Compound & System & Theory & Volume per atom [Å^3/atom] & expt. \\
\hline
demicheleite-(Br) (bismuth sulfide bromide) & -4.5% biaxial strain in the (100) plane & revPBE+D3(BJ) & 24.6 & unstrained BiSBr (Pnma): volume = 26.00 Å³/atom (diffraction) \\